* orthorhombic SnSe (space group Pnma): rVV10 lattice constant a 11.845 Å, lattice constant b 4.248 Å, lattice constant c 4.593 Å; vs measured: a = 11.515, b = 4.159, c = 4.451 Å (on the paper's own axes)
* pyrite-type ZnS2: SCAN calculated least direct gap 2.03 eV
* rock-salt CaSe (space group Fm-3m): MS2 bulk modulus 52 GPa; vs measured: bulk modulus = 51 GPa
* α-As: rev-vdW-DF2 volume 22 Å³/atom; vs measured: volume = 21.52 Å³/atom (299 K, diffraction)